First-principles data

According to GGA-PBEsol, Pb<sub>2</sub>SnSe<sub>3</sub> (I4/mmm) (1 GPa) has a volume per atom of 27 Å3/atom. As measured, K2Si4O9 (P63/m) has a volume of 12.00 Å³/atom (diffraction). At the GGA-PBEsol level, K<sub>2</sub>Si<sub>4</sub>O<sub>9</sub> (P-1) shows a volume per atom of 16 Å3/atom. At the GGA-PBE level, Hf2Zr3O10 (I4/mmm) (+3% biaxial strain in the (001) plane) shows a volume per atom of 12 Å3/atom. At the GGA-PBE level, ordered NiSe<sub>0.25</sub>Te<sub>0.75</sub> (P-6m2) shows a volume per atom of 18 Å3/atom. According to GGA-PBEsol, SnC<sub>2</sub>O<sub>6</sub> (C222) has a volume per atom of 12 Å3/atom. According to GGA-PBEsol, Ni<sub>3</sub>Cd<sub>3</sub>AlAs (Pmm2) (5 GPa) has a volume per atom of 15 Å3/atom. According to r2SCAN+D3(BJ)-ATM, ordered TiSe<sub>0.5</sub>S<sub>0.5</sub> (P-6m2) has a volume per atom of 16 Å3/atom. According to LDA, ordered MnS<sub>0.5</sub>Se<sub>0.5</sub> (P4mm) has a volume per atom of 17 Å3/atom. At the GGA-PBEsol level, Ti<sub>2</sub>NbVO<sub>8</sub> (Pmmm) shows a volume per atom of 11 Å3/atom. According to PET-MAD-S 1.6 (machine-learned potential), Y<sub>2</sub>PCl<sub>3</sub> (P4/mmm) (under uniaxial strain of +2% in the [110] direction) has a volume per atom of 27 Å3/atom. Measurements on CuInSe2 (I-42d) at ambient pressure find a volume of 24.24 Å³/atom (diffraction). At the GGA-PBEsol level, CuInSe2 (P-4m2) (at 0.5 GPa) shows a volume per atom of 24 Å3/atom. According to LDA, ordered MoTa<sub>0.5</sub>Nb<sub>0.5</sub>O<sub>4</sub> (Cmm2) (-4.5% (001) biaxial strain) has a volume per atom of 11 Å3/atom. According to PET-OMat-S (machine-learned potential), Ba<sub>2</sub>Pt<sub>5</sub>Pd<sub>5</sub> (Cmmm) (-1.5% (001) biaxial strain) has a volume per atom of 19 Å3/atom. Measurements on TiRu (Pm-3m) find a volume of 14.42 Å³/atom (diffraction). At the LDA+SOC level, B2 TiRu shows a volume per atom of 14 Å3/atom. At the PET-OMat-S (machine-learned potential) level, Ti<sub>2</sub>TaVSi<sub>4</sub> (Pmmm) (under uniaxial strain of +1.2% in the [100] direction) shows a volume per atom of 15 Å3/atom. Measurements on unstrained LaCo5 (P6/mmm) find a volume of 14.96 Å³/atom (diffraction). At the CHGNet 0.3.0 (machine-learned potential) level, CaCu5-type LaCo<sub>5</sub> (-2% (0001) biaxial strain) shows a volume per atom of 14 Å3/atom.